First-principles data

SOGGA predicts that RuRh (space group Pmmn) has an atomic volume of 13.3 Å3/atom.

DFT-LDA gives Cs3K2AgSb2 (space group R-3m) ((0001) biaxial strain, ε = -4.5%) an atomic volume of 35.0 Å3/atom.

SevenNet-0 (machine-learned potential) gives Ti4NbCo5 (space group P4/mmm) an atomic volume of 13.5 Å3/atom.

Measurements on VNi2Ga (Fm-3m) find a volume of 12.23 Å³/atom (diffraction). r²SCAN predicts that VNi2Ga (space group P4/mmm) has an atomic volume of 11.8 Å3/atom.

AM05 predicts that ScZrN (space group P-6m2) has an atomic volume of 15.5 Å3/atom.

As measured, YPb2 (Cmcm) has a volume of 27.77 Å³/atom (diffraction). GGA-PBEsol gives YPb2 (space group Cmcm) an atomic volume of 27.5 Å3/atom.

PBEsol+D3(BJ) gives CaGa3 (space group Pm-3m) an atomic volume of 18.1 Å3/atom.

r²SCAN predicts that CuAuSn (space group R-3m) has an atomic volume of 19.1 Å3/atom.

r²SCAN gives Al2In2PAsSb2 (space group Cm) an atomic volume of 28.0 Å3/atom.

optPBE-vdW gives TaMoN2 (space group Pmm2) an atomic volume of 10.7 Å3/atom.

HSE gives Pd2AgGa2 (space group P-3m1) an atomic volume of 17.2 Å3/atom.

When unstrained HgTe (F-43m) is measured, the volume is 33.85 Å³/atom (diffraction). rVV10 gives HgTe (space group F-43m) ((001) biaxial strain, ε = -2.4%) an atomic volume of 36.9 Å3/atom.

r²SCAN predicts that YPdAl5 (space group P4/mmm) has an atomic volume of 18.2 Å3/atom.

r²SCAN gives Ca2HgNSb (space group P4/mmm) an atomic volume of 21.8 Å3/atom.

SCAN+rVV10 gives In2SeBr3Cl (space group Fmm2) an atomic volume of 32.6 Å3/atom.

HISS gives Zr2N2Se (space group P63/mmc) ((0001) biaxial strain, ε = -1%) an atomic volume of 14.9 Å3/atom.

DFT-LDA predicts that Nb2Ga (space group I4/mmm) has an atomic volume of 16.4 Å3/atom.

DFT-LDA predicts that SrLaIr (space group Cmcm) has an atomic volume of 30.7 Å3/atom.

GGA-PBEsol gives InAlPSb (space group Pmm2) an atomic volume of 26.9 Å3/atom.

Experimentally, BP (F-43m) has a volume of 11.77 Å³/atom (diffraction). PBEsol+D3(BJ) gives wurtzite BP an atomic volume of 11.3 Å3/atom.

r2SCANh+SOC predicts that Cd4Hg2Se4TeS (space group Cm) has an atomic volume of 29.1 Å3/atom.

r²SCAN predicts that CaScCu2Ge2 (space group P-3m1) has an atomic volume of 18.2 Å3/atom.

r²SCAN gives Cd2ZnO3 (space group Cc) (at 5 GPa) an atomic volume of 14.0 Å3/atom.

MACE-MPA-0+D3(BJ) (machine-learned potential) gives Be2CdHgSe4 (space group I-4) an atomic volume of 22.0 Å3/atom.